Crystal & Symmetry & Case & experimental value & Method & Remark & Result \\
\hline
α-GaGeTe & - & - & - & SevenNet-l3i5+D3(BJ) (machine-learned potential) & - & formation enthalpy -0.22 eV atom⁻¹ \\
La2AlGaO6 & R-3 & - & - & DFT (PBE) & doubtful & electron effective mass m* 1.74 m0 \\
ordered W0.25Mo0.75Se0.5Te1.5 & Pmm2 & neutral H_i, 24-atom supercell & - & DFT-LDA & - & theoretical max. energy gap near EF 0.528 eV; theoretical HOMO-LUMO gap 0.000 eV \\
Y2GeSiO7 & Cm & N_O (site 5 of 5), on 1 of 21 sublattice sites & - & DFT (PBE) & - & unit-cell parameter a 6.971 Å; b-axis lattice constant 9.197 Å; lattice parameter c 4.926 Å; d_avg (doped site to nearest atom) 1.735 Å; relative change in volume per atom 0.808 % \\
NiSi & Pmmn & - & a = 3.027 Å (powder XRD, on the paper's own axes); NiSi (Pnma): density 5.927 g/cm³ (X-ray) & DFT (PBEsol) & - & unit-cell parameter a 2.972 Å; b-axis lattice constant 3.267 Å; lattice parameter c 4.680 Å; density ρ 6.341 g/cc; average nearest-neighbor distance ⟨dNN⟩ 2.335 Å; shortest nearest-neighbor distance 2.335 Å \\
NiCu3 & R-3m & - & - & MACE-MPA-0 (machine-learned potential) & - & formation enthalpy 0.01 eV atom⁻¹ \\
CsCl-type CeTe & - & - & - & HSE06 hybrid DFT & - & magnetization M 0.94 μB/atom \\
InScSe3 & P3m1 & 2D form, number of layers: 3 & - & r²SCAN+rVV10 & - & theoretical bandgap energy 0.00 eV \\
TaC & P3m1 & neutral Ta interstitial, 30-atom cell & - & WC & - & DOS near EF (about ±0.4 eV) 0.386 states/eV per atom \\
MgSbF5 & P21/c & Ag_Mg, on 1 of 4 sublattice sites & - & HSE06@PBE & - & theoretical max. energy gap near EF 3.761 eV; theoretical HOMO-LUMO gap 1.508 eV; net magnetic moment of the simulation cell (spin only) 1 μB; largest local spin magnetic moment μ_spin 0.534 μB \\
GaAgAsBr(010) surface & Cc & 4.2 Å thick & - & DFT (PBEsol) & - & EA 3.54 eV \\
Zr4CAs4(100) surface & I4/mmm & 4.6 Å thick & - & DFT (PBEsol) & - & E_surf 0.69 J m⁻² \\
VTiSrBaO6 & Pmmm & - & - & revTPSS & doubtful: the smearing may have much effect on the result & magnetization M 0.10 μB/atom \\
cristobalite-type BPO4 & I-4 & Sn_P, on 1 of 5 sublattice sites & - & HSEsol & - & theoretical max. energy gap near EF 5.248 eV; theoretical HOMO-LUMO gap 0.233 eV; net magnetic moment of the simulation cell (spin only) 1 μB; largest local spin magnetic moment μ_spin 0.172 μB \\
Ge2N2O & Cmc21 & (010) surface, 11.7 Å film & - & HSE06@PBE & - & EA 4.53 eV \\
stannite CdCu2GeSe4 & - & neutral Ge_Cd, 32-atom host supercell, chemical potentials taken from the elemental phases & - & MACE-MPA-0 (machine-learned potential) & - & formation energy 1.33 eV \\